First-principles data

## Mg$_{2}$BVO$_{6}$ in R3
PET-MAD-S 1.6 (machine-learned potential) results
remark: without LO-TO splitting
highest zone-center phonon: 1108 cm-1

## WSi$_{3}$O$_{8}$ in C2
PBEsol results
remark: doubtful: a missing or small moment may come from starting with too little spin, or none
electron effective mass: 3.24 m_e

## La$_{2}$ScGaO$_{6}$ in P4/mmm
PBE results
formation energy: -2.98 eV/atom

## Ga$_{2}$Al$_{3}$ in C2/m
revPBE results
density of states within about 0.2 eV of the Fermi level: 0.401 states/eV per atom

## Pb$_{2}$SeTe in P3m1
revPBE results
formation energy: -0.40 eV/atom

## PrBi$_{2}$O$_{4}$I in P4/mmm, at 12 GPa
PBEsol results
change in volume: -12.56 %

## ZrPtS4 in P2/m, -2% biaxial strain in the (100) plane
GW (G0W0 from PBEsol) results
theoretical smallest direct gap: 1.288 eV

## CoNbO$_{4}$ in Cmmm
WC results
volume: 10.1 Å³/atom
expt.: CoNbO4 (C2/m): volume 11.76 Å³/atom (diffraction)

## GdTaO4 in P2/c, +2% biaxial strain in the (001) plane
PBEsol results
lattice constant a: 5.258 Å
lattice constant b: 5.585 Å
lattice constant c: 5.263 Å
density: 8.708 g/cm³
mean distance to the nearest neighbour: 1.992 Å
shortest distance from O to its first shell of neighbours: 1.885 Å
expt.: GdTaO4 (P2/c): a = 5.17 Å (on the paper's own axes)

## Al$_{4}$B$_{3}$P$_{7}$ in Cm, (001) in-plane biaxial strain of +0.5%
PBE results
longest distance from Al to its first shell of neighbours: 2.419 Å
strain normal to the (001) plane: -0.233 %

## BaCaTi$_{2}$O$_{6}$ in P4/mmm, (001) in-plane biaxial strain of +0.75%
PBEsol results
volume: 12.1 Å³/atom

## WMoS$_{2}$Se$_{2}$ in P$\bar{6}$m2, (0001) in-plane biaxial strain of +1.5%
PET-OMAD-S+D3(BJ) (machine-learned potential) results
lowest optical phonon at the zone centre (negative if imaginary): 34.72 cm⁻¹

## Ni3Si in Pm-3m
PET-OMat-S (machine-learned potential) results
remark: without LO-TO splitting
highest zone-center phonon: 319 cm-1

## Au4GaPb in R3, at 3 GPa
PBEsol results
density of states within about 0.2 eV of the Fermi level: 0.346 states/eV per atom

## Sc2InGaAl2N6 in No. 1
SCAN results
remark: doubtful: it includes the strain energy of another functional's geometry
formation energy: -1.14 eV/atom

## Zr$_{2}$Fe$_{3}$Ga in P6$_{3}$/mmc, (10$\bar{1}$0) in-plane biaxial strain of +2.4%
LDA results
density of states within about 0.4 eV of the Fermi level: 0.799 states/eV per atom
spin polarisation near the Fermi level: 1.42 %
largest spin moment on one atom: 1.495 μB

## Co7Cu in C2/m
AM05 results
theoretical band gap: 0.00 eV

## TaNbRu2 in P4/mmm
PBEsol results
volume: 15.5 Å³/atom

## W$_{2}$SSe$_{3}$ in P3m1, uniaxial [1$\bar{1}$00] strain of -0.75%
r2SCAN+rVV10 results
volume: 19.9 Å³/atom

## TaNb$_{5}$As$_{2}$P$_{4}$ in Imm2, uniaxial [001] strain of -1%
SCAN results
density of states within about 0.4 eV of the Fermi level: 0.225 states/eV per atom

## TiVO$_{4}$ in Cmmm
PBE results
lattice constant a: 6.518 Å
lattice constant b: 6.578 Å
lattice constant c: 2.906 Å
density: 4.340 g/cm³
mean distance to the nearest neighbour: 1.937 Å
shortest distance from Ti to its first shell of neighbours: 1.945 Å

## Ca$_{3}$LaSi$_{8}$ in P$\bar{4}$m2, constrained to the Ca$_{3}$LaGe$_{8}$ lattice
optB88-vdW results
remark: doubtful
density of states within about 0.4 eV of the Fermi level: 0.339 states/eV per atom

## Ti2Pd3AlCl2 in I-4m2
PBE+D3(BJ) results
volume: 18.3 Å³/atom

## MoCoNiSi$_{3}$ in R3m, (0001) in-plane biaxial strain of +0.8%
PBEsol results
strain normal to the (0001) plane: -0.739 %